formula & symmetry & system & method & result & lab value \\
\hline
cubic BaO$_3$Zr & - & - & PBE & isotropic shear modulus μ (Hill approximation) 92.64 GPa; VRH-averaged elastic modulus E 230.3 GPa; elastic modulus C$_{11}$ 290.6 GPa; elastic modulus C$_{12}$ 78.85 GPa; elastic modulus C$_{44}$ 84.74 GPa & shear modulus 103 GPa (cubic perovskite), Young's modulus 240.5 GPa (polycrystal, 96% dense, 298 K) \\
HfO$_4$Si & F-43m & -1.2% uniaxial strain along [111] & PBEsol & static relative permittivity 4 & unstrained HfO4Si (amorphous): static permittivity 11 \\